Simulation summary

rSCAN run on MoP [P-6m2], at 10 GPa finished: DOS within ~0.2 eV of E_F = 0.350 states/eV per atom, average band velocity magnitude at E_F = 6.716 10⁵ m/s
LDA run on NiAgCu4 [#8] finished: DOS within ~0.2 eV of E_F = 0.416 states/eV per atom
LDA run on CoPS3 [#5] (remark: not the ground state) finished: DOS within ~0.2 eV of E_F = 0.550 states/eV per atom
GGA-PBEsol run on CdSiSe2 [#187] finished: DOS within ~0.2 eV of E_F = 0.253 states/eV per atom
BLYP run on Ru6PtNi [#187] finished: DOS within ~0.2 eV of E_F = 1.222 states/eV per atom
vdW-DF run on CoAuSi4 [#166] finished: DOS within ~0.2 eV of E_F = 0.345 states/eV per atom
GGA-PBEsol run on Co5Pd3 [C2/m] finished: DOS within ~0.2 eV of E_F = 1.020 states/eV per atom, spin polarization ratio near the Fermi energy = -73.43 %, largest single-site spin moment (m_max) = 1.846 μ_B
GGA-PBE run on Si-II finished: DOS within ~0.2 eV of E_F = 0.345 states/eV per atom, average band velocity magnitude at E_F = 12.87 10⁵ m/s
WC run on delta′-Ti2N, under biaxial strain of -2.4% in the (001) plane finished: DOS within ~0.2 eV of E_F = 0.378 states/eV per atom
GGA-PBEsol run on TiVMoN3 [#156], at a pressure of 4 GPa finished: DOS within ~0.2 eV of E_F = 0.495 states/eV per atom
LDA run on CoNiGe2 [#26], in the unit cell of PdNiGe2 finished: DOS within ~0.2 eV of E_F = 0.444 states/eV per atom
rSCAN run on TaMo2CN2 [#187], in the unit cell of TaNb2CN2 finished: DOS within ~0.2 eV of E_F = 0.311 states/eV per atom
r²SCAN run on InB2Sb3 [#42] finished: DOS within ~0.2 eV of E_F = 0.146 states/eV per atom
r²SCAN run on C15 ZrV2 [Fd-3m], -1.2% biaxial strain in the (001) plane finished: DOS within ~0.2 eV of E_F = 2.043 states/eV per atom, E_strain = -0.064 meV/atom, mean biaxial stress (tension positive) = 0.085 GPa
rev-vdW-DF2 run on TaMoSe2Te2 [#187], (0001) plane strained biaxially by +3.6%, remaining dimensions unchanged finished: DOS within ~0.2 eV of E_F = 0.603 states/eV per atom, mean biaxial stress (tension positive) = 4.646 GPa
r²SCAN run on Pt6Ge2Si [#189] finished: DOS within ~0.2 eV of E_F = 0.192 states/eV per atom
GGA-PBEsol run on Hf2Zr3C5 [R-3m] finished: DOS within ~0.2 eV of E_F = 0.150 states/eV per atom
revPBE run on NiCoSi [#216] (remark: doubtful) finished: DOS within ~0.2 eV of E_F = 0.956 states/eV per atom
LDA run on Ga4Sb3Bi [P-43m], +2.4% biaxial strain in the (001) plane, other dimensions held finished: DOS within ~0.2 eV of E_F = 0.038 states/eV per atom
rev-vdW-DF2 run on purple plague (AuAl2) [#225], at a pressure of 12 GPa finished: DOS within ~0.2 eV of E_F = 0.292 states/eV per atom, average band velocity magnitude at E_F = 10.91 10⁵ m/s
LDA run on theta-TaN [#187] finished: DOS within ~0.2 eV of E_F = 0.038 states/eV per atom
SCAN run on Bi2FeAlO6 [#123] finished: DOS within ~0.2 eV of E_F = 0.130 states/eV per atom, spin polarization ratio near the Fermi energy = -28.47 %
GGA-PBEsol run on TaNbC2 [#187] finished: DOS within ~0.2 eV of E_F = 0.814 states/eV per atom, average band velocity magnitude at E_F = 3.570 10⁵ m/s
RPBE run on LaNi2P2 [#139] finished: DOS within ~0.2 eV of E_F = 0.366 states/eV per atom
LDA run on Sc3LaB [#221] finished: DOS within ~0.2 eV of E_F = 1.401 states/eV per atom
vdW-DF-cx run on PdTe2 [P-3m1] finished: DOS within ~0.2 eV of E_F = 0.521 states/eV per atom, Drude ħω_p (rms average over x, y and z) = 5.705 eV, in-plane Drude plasma frequency = 5.847 eV, c-axis unscreened plasma energy = 5.410 eV, product of resistivity and electron mean free path, averaged over directions = 12.70 10⁻¹⁶ Ω m², (ρλ)_ab = 12.38 10⁻¹⁶ Ω m²; vs measured: plasma energy = 4.5 eV (in the basal plane, 10 K, infrared reflectivity), plasma energy = 4.5 eV (roughly, in the basal plane, at a low temperature, from the optical conductivity's spectral weight, on a single crystal)
rev-vdW-DF2 run on CdPbPCl [#156] finished: DOS within ~0.2 eV of E_F = 0.248 states/eV per atom
GGA-PBE run on CuCo3 [#187], shear strain of +3.38% between the [1-100] and [0001] directions finished: DOS within ~0.2 eV of E_F = 1.019 states/eV per atom, average band velocity magnitude at E_F = 2.753 10⁵ m/s, spin polarization ratio near the Fermi energy = -69.28 %, largest single-site spin moment (m_max) = 1.729 μ_B, E_strain = 2.727 meV/atom
r²SCAN run on RuIrNi2Al4 [#166] finished: DOS within ~0.2 eV of E_F = 0.529 states/eV per atom
GGA-PBEsol run on TiOF [#166], (0001) plane strained biaxially by +1%, remaining dimensions unchanged finished: DOS within ~0.2 eV of E_F = 0.727 states/eV per atom, spin polarization ratio near the Fermi energy = 95.85 %, largest single-site spin moment (m_max) = 0.906 μ_B, E_strain = 2.162 meV/atom, mean biaxial stress (tension positive) = 4.142 GPa
SCAN run on Ti2AgCu [#99] finished: DOS within ~0.2 eV of E_F = 0.553 states/eV per atom, average band velocity magnitude at E_F = 3.833 10⁵ m/s
revTPSS run on AgNiSn2 [#164] finished: DOS within ~0.2 eV of E_F = 0.428 states/eV per atom, average band velocity magnitude at E_F = 7.800 10⁵ m/s